Computed values

CaSiN2 (I-42d) by an estimate of Ce³⁺'s light (PBEsol ΔSCF and a learned potential's force constants) => estimated Stokes shift of the Ce³⁺ emission 0.20 eV, estimated bandwidth of each component of the Ce³⁺ emission doublet at 300 K 180 meV